Computed values

Task: estimate the TPSS result for Li2SnN2 (space group P-3m1, no. 164) (+1.5% uniaxial deformation along [0001]).
Answer: computed bandgap energy 1.86 eV

Q: What does PBE0@PBE give for Si6GeC5 (space group P31m, no. 157) (-1.5% uniaxial deformation along [11-20])?
A: The computed bandgap energy is 2.76 eV.

Task: estimate the HSE06@PBE result for SiO2 (space group P6222, no. 180) (-1% equibiaxial strain in (10-10)).
Answer: computed bandgap energy 7.56 eV
In the lab, unstrained SiO2 (quartz, P3121) shows a band gap of 9.0 eV (approximate).

Q: What does PBE give for Hf3ZrO8 (space group Pmm2) (on the lattice of Hf3TiO8)?
A: The computed bandgap energy is 4.46 eV.

Q: What does WC give for a free-standing 2D crystal of SnS2?
A: The computed bandgap energy is 1.53 eV.

Task: estimate the revPBE+D3 result for In2GaAlO6 (space group Cm, no. 8) (+1.6% uniaxial deformation along [010]).
Answer: computed bandgap energy 1.69 eV

Q: What does r2SCAN+rVV10 give for ZrSi4Ge5 (space group I-4m2)?
A: The computed bandgap energy is 0.00 eV.

Q: What does PBE give for NiPd (space group P4/nmm, no. 129)?
A: The computed bandgap energy is 0.00 eV.

Q: What does revPBE give for Lu2Si2O7 (space group C2/m)?
A: The computed bandgap energy is 4.97 eV.
Measurements on Lu2Si2O7 (C2/m) find an optical gap of 7.15 eV (10 K, exciton peak in synchrotron VUV luminescence excitation).

Task: estimate the HSE06 result for Mg3CdO4 (space group P2/m) (on the lattice of Mg3ZnO4).
Answer: computed bandgap energy 3.83 eV

Task: estimate the r²SCAN result for perovskite CsCaF3.
Answer: computed bandgap energy 7.98 eV

Q: What does GW (G0W0@PBE) give for WMoS4 (space group Pmma, no. 51)?
A: The computed bandgap energy is 1.21 eV.
When WMoS4 (alloy, P63/mmc) is measured, the band gap is 1.4 eV (photoluminescence at ambient conditions).

Q: What does r²SCAN give for GeSiCSn (space group Pmm2, no. 25) (under 8 GPa)?
A: The computed bandgap energy is 0.00 eV.

Task: estimate the SCAN result for Ge2Sb2Te5 (space group Cm, no. 8) (+1% equibiaxial strain in (001)).
Answer: computed bandgap energy 0.00 eV
As measured, Ge2Sb2Te5 (hexagonal) has an optical gap of 0.5 eV (degenerate p-type, Burstein-Moss shifted).

Q: What does HSE06 give for cuprite (Cu2O) (+4.5% uniaxial deformation along [110])?
A: The computed bandgap energy is 1.99 eV.
In the lab, unstrained Cu2O (cuprite, Pn-3m) shows a band gap of 2.1 eV.

Task: estimate the PBE result for HfWTi2Si4 (space group Pm, no. 6) (+3% equibiaxial strain in (010)).
Answer: computed bandgap energy 0.00 eV

Task: estimate the HSE06 result for a free-standing 2D crystal of SnSb2Te4 (remark: doubtful: the step to a band edge, which was taken from another method's bands, may not hold here).
Answer: computed bandgap energy 0.77 eV

Q: What does HSEsol give for Bi2SbSe3 (space group P3m1, no. 156) (using the Bi2SbTe3 cell parameters)?
A: The computed bandgap energy is 0.00 eV.

Q: What does PBE give for AgAu2 (space group Immm) (-1.5% biaxial strain in the (001) plane)?
A: The computed bandgap energy is 0.00 eV.

Q: What does PBE give for RhCuAl2 (space group P4mm) (-2% biaxial strain in the (001) plane)?
A: The computed bandgap energy is 0.00 eV.

Task: estimate the PBE result for InAlSe3 (space group R3c, no. 161).
Answer: computed bandgap energy 0.00 eV

Task: estimate the HSE06 result for wurtzite AlSb.
Answer: computed bandgap energy 1.69 eV
In the lab, AlSb (F-43m) shows a band gap of 1.65 eV (300 K).

Task: estimate the HSE06@PBE result for ZrO2 (space group P42/nmc, no. 137) (+1.6% uniaxial deformation along [100]).
Answer: computed bandgap energy 6.02 eV
In experiments on unstrained ZrO2 (tetragonal, P42/nmc), the band gap is 5.8 eV.

Q: What does PBE0@PBE give for HfSi5N8 (space group Pm, no. 6) (using the GeSi5N8 cell parameters)?
A: The computed bandgap energy is 5.26 eV.